First-principles data

| Formula | Symmetry | Case | Method | Remark | Result | lab value |
|---|---|---|---|---|---|---|
| tetragonal Rb₂TcBr₄Cl₂ | I4/mmm | - | r²SCAN+rVV10 | - | net magnetic moment μ 0.00 Bohr magnetons per atom | - |
| triclinic Ca₇CuZn₂₄O₃₂ | P1 | - | B3LYP | the magnetic order is undecided | maximum local magnetic moment 0.70 μ_B; saturation magnetization 0.01 T | - |
| L12 Fe₃Ga | - | (111) surface plane | DFT (r2SCAN) | - | molecular N₂ adsorption energy (DFT, r2SCAN) -0.36 eV | - |
| monoclinic Hf₅MoN₆ | C2/m | - | DFT (r2SCAN) | - | modulus of rigidity 148 GPa; modulus of elasticity in tension 379 GPa | - |
| alpha-GeSe | - | - | hybrid DFT (HSE06) | - | computed minimum vertical gap between the valence and conduction bands 1.38 eV | smallest direct gap = 1.21 eV (orthorhombic layered, 300 K, photoreflectance) |
| hexagonal Ba₆SnSbN₂ | P6̄m2 | (112̄0) surface plane | DFT (r2SCAN) | - | surface energy 0.52 J m⁻² | - |
| tetragonal Zr₅BN₄ | I4/m | - | DFT (r2SCAN) | - | elongation of the Wulff polyhedron 1.02; equilibrium morphology flatness 1; weighted surface energy of the Wulff shape 1.615 J m⁻²; E_form (5 nm NP) -1.539 eV per atom; equilibrium morphology sphericity 0.82 | - |
| low-temperature argyrodite Ag₉GaSe₆ | - | - | DFT (r2SCAN) | - | modulus of rigidity 12 GPa; modulus of elasticity in tension 35 GPa | - |
| Y5Pd2Cd | I4/mcm | - | DFT (r2SCAN) | - | ΔHf -0.56 eV per atom | - |
| monoclinic Gd₄Ni₃C₅ | C2/m | (001) surface plane | DFT (r2SCAN) | - | work function φ 2.60 eV | - |
| tetragonal YFe₂Ge₂ | I4/mmm | - | DFT (r2SCAN) | - | lowest formation energy of an AB + BA antisite defect pair 2.30 eV | - |
| trigonal Ba₅Cr₅O₁₄ | P3̄m1 | (112̄0) surface plane | DFT (r2SCAN) | - | surface energy 0.85 J m⁻² | - |
| trigonal ZnMnTeO₆ | P3̄1c | - | DFT (r2SCAN) | - | modulus of rigidity 67 GPa; modulus of elasticity in tension 175 GPa | - |
| monoclinic InAlO₃ | C2/m | - | hybrid DFT (HSE06) | - | computed E_gap 4.34 eV | - |
| orthorhombic BaMn₂O₃ | Immm | - | DFT-PBEsol | - | modulus of rigidity 46 GPa; modulus of elasticity in tension 121 GPa | - |
| trigonal Ti₂Nb₃Mo₄ | P3̄m1 | (011̄1) surface plane | DFT (r2SCAN) | - | surface energy 2.74 J m⁻² | - |
| ScZrBi | I4/mmm | - | r²SCAN+rVV10 | - | computed E_gap 0.00 eV | - |
| Ca2ZrO4 | Pbam | - | an estimate of Ce³⁺'s light (r²SCAN+U ΔSCF and a learned potential's force constants) | - | estimated Ce³⁺ Stokes shift 0.35 eV; estimated FWHM of each of the two Ce³⁺ emission bands at 300 K 253 meV | - |
| tetragonal ZrRh₂Cu | P4/mmm | - | DFT (r2SCAN) | - | B0 200 GPa | - |
| monoclinic Ti₈W₂Ir | C2/m | - | DFT-PBEsol | - | B0 162 GPa | - |
| hexagonal Pd₃InGa₂ | P6/mmm | (101̄1) surface plane | DFT (r2SCAN) | - | work function φ 4.23 eV | - |
| alpha-CaF₂ | - | - | PBE0 | - | net magnetic moment μ 0.00 Bohr magnetons per atom | - |
| monoclinic TeSO₄ | Cc | (111̄) surface plane | DFT (r2SCAN) | - | surface energy 0.39 J m⁻² | - |
| monoclinic In₃AsP₂ | Cc | - | G0W0 from r²SCAN (with r²SCAN's spin-orbit coupling added) | - | computed smallest direct gap from G0W0 with spin-orbit coupling 0.99 eV; computed minimum direct gap minus fundamental gap from G0W0 with spin-orbit coupling 0.00 eV | - |